formula & symmetry & case & method & remark & result & observed \\
\hline
RhPS & P213 & - & PBEsol & - & cell volume per atom 14.8 Å3/atom & - \\
InAlN2 & P3m1, trigonal & under 4 GPa pressure & PBEsol & - & lowest q = 0 optical phonon frequency ν_opt (minus sign if imaginary) 139.0 cm⁻¹; Tr(κL)/3 at 300 K 98.83 W/mK; lattice thermal conductivity perpendicular to the c axis at 300 K 108.5 W/mK; κL,c(300 K) 79.42 W/mK; κl,avg (300 K, no isotope scattering) 99.95 W/mK & - \\
Cs2Rb2Li2BiSb & Pm & - & PBEsol & doubtful & εs 12.5 & - \\
LuGaSe2 & Pm, monoclinic & - & MACE-MPA-0 (machine-learned potential) & doubtful & lowest q = 0 optical phonon frequency ν_opt (minus sign if imaginary) 49.47 cm⁻¹ & - \\
scheelite-type CaMoO4 & - & +3% strain along [110], no Poisson relaxation & PBEsol & without LO-TO splitting & highest phonon wavenumber at q = 0 (without LO–TO splitting) 872 cm⁻¹ & unstrained CaMoO4 (scheelite, I41/a): highest zone-centre phonon = 880 cm⁻¹ (powder, Raman) \\
CuAl5 & P2/m & on the lattice of AgAl5 & r2SCAN & - & mean NN distance 2.783 angstrom; average distance from the Cu site to its 12 nearest neighbors 2.814 angstrom & - \\
Ca4Zn2NiRu3 & Cm, monoclinic & - & PET-OMat-S (machine-learned potential) & - & Voigt–Reuss–Hill shear modulus 34.33 GPa; VRH-averaged elastic modulus E 88.72 GPa; maximum phonon frequency at Γ (simulation cell) 258.4 cm⁻¹; ΔE_mix vs. Immm Ca2ZnNi2 and Immm Ca2ZnRu2 24.49 meV atom⁻¹; polycrystalline Poisson's ratio ν (Hill average) 0.292; polycrystalline longitudinal sound velocity 4.709 km s⁻¹ & - \\
Mg2Zr2Cd & I4/mmm, tetragonal & - & r2SCAN & - & lowest q = 0 optical phonon frequency ν_opt (minus sign if imaginary) 97.95 cm⁻¹ & - \\
Y2SiS & R-3m & - & HSE06 & - & B0 73 GPa & - \\
orthorhombic MgSiN2 & Pna21, orthorhombic & +2.4% strain along [100], no Poisson relaxation & r2SCAN & - & strain energy Es 6.180 meV atom⁻¹; uniaxial tensile stress (negative in compression) 7.693 GPa & - \\
Ti2Zr2N & P4/mmm, tetragonal & - & PBEsol & - & cell volume per atom 15.9 Å3/atom & - \\
CdZn3SeTe3 & Amm2, orthorhombic & - & r2SCAN & - & ΔHf -0.61 eV/atom & - \\